MgO₃Ti (P4mm) (at 2.5 GPa) was studied in r²SCAN, where its change in cell volume equals -3.338 %.
AlInO₃ (R3) was studied in SevenNet-l3i5 (machine-learned potential), where its modulus of rigidity (Hill average) equals 73.80 GPa, its Hill-averaged Young's modulus equals 188.6 GPa, its stiffness matrix element C11 equals 306.4 GPa, its stiffness matrix element C12 equals 115.8 GPa, its stiffness matrix element C13 equals 64.71 GPa and its stiffness matrix element C33 equals 207.3 GPa.
Within GGA-PBE, In (I4/mmm) is found to have a D(E) averaged from about 0.2 eV below to about 0.2 eV above E_F of 0.464 states/eV per atom and a Fermi velocity averaged over the Fermi surface of 14.34 10⁵ m/s.
Within PET-MAD-S 1.6 (machine-learned potential), ClLi₂N (P-6m2) is found to have an enthalpy of formation of -1.15 eV atom⁻¹.
Al₄Co₁₅ (P4/mmm) (-2% biaxial strain in the (001) plane) was studied in SevenNet-l3i5 (machine-learned potential), where its strain energy E_s equals 3.761 meV per atom and its half-trace of the in-plane stress tensor (compression negative) equals -2.778 GPa.
Within Tersoff (force field), zinc-blende GaN (+1.6% uniaxial strain along [001]) is found to have a strain energy E_s of 1.475 meV per atom and a uniaxial tensile stress (negative in compression) of 2.629 GPa.
Experimentally, Cd2ZnSe3 (alloy, P63mc) has a band gap of 1.99 eV (295 K, photoluminescence). Cd2ZnSe3 (P3m1) was studied in GW (G0W0@PBE), where its theoretical lowest direct band-gap energy E_dir equals 1.112 eV.
Experiment gives PbS (Fm-3m) a band gap of 0.42 eV (300 K). Within GW (G0W0@LDA), galena (PbS) is found to have a theoretical electronic band gap of 0.92 eV.